LaBeSbO (P4/nmm, no. 129) by r2SCAN => calculated bandgap 0.7 eV
La2IrAuSi2 (Imm2, no. 44), [100] axis strained uniaxially by +3% by PBEsol => calculated bandgap 0.0 eV
Ba2BiTaO6 (R-3, no. 148), -1.6% equibiaxial strain in (0001) by r2SCAN => electron effective mass m* 0.52 m_e
BaO2 (Fm-3m, no. 225) by PBE => mean atomic volume 20 Å3/atom [experiment: BaO2 (I4/mmm): volume = 16.52 Å³/atom (diffraction)]
Sn5Ge5Si6 (Cm, no. 8), +0.75% equibiaxial strain in (001) by PBEsol => strain energy 0.987 meV per atom, average in-plane normal stress (+ tensile, − compressive) 0.895 GPa
stishovite (SiO2) (P42/mnm) by non-SCC DFTB (tight binding) => relative energy vs. the P41212 polymorph 162.4 meV per atom
AlB3N4 (Pmm2, no. 25), at 4.5 gigapascals by HSE06@PBE => calculated bandgap 4.1 eV
FeCoPtNi (Pmmm, no. 47) by WC => net magnetic moment μ 1.4 μB/atom [experiment: Fe0.25Co0.25Ni0.25Pt0.25 (alloy, Fm-3m): saturation moment per atom = 1.464 μB (magnetization isotherm at 50 K)]
Ga2SbAs (Pmm2, no. 25), +2% equibiaxial strain in (001) by HSE06+D3(BJ) (remark: doubtful: the step to a band edge, which was taken from another method's bands, may not hold here) => calculated E_g^dir 0.215 eV [experiment: unstrained GaAs0.5Sb0.5 (alloy, F-43m): band gap = 0.81 eV]
h-BN (P63/mmc, no. 194) by GW (G0W0 from PBE) => calculated bandgap 4.9 eV [experiment: band gap = 6.4 eV (hexagonal, approximate)]
rock-salt YSe (Fm-3m, no. 225), at 3 gigapascals by LDA (VWN) => density of states N(E) averaged over approximately E_F ± 0.2 eV 0.476 states/eV per atom, Fermi velocity averaged over the Fermi surface 8.759 10⁵ m/s
SrPCl (I4mm, no. 107) by PET-OMat-S (machine-learned potential) => min. optical phonon freq. at Γ (imag. as negative) -92.73 cm-1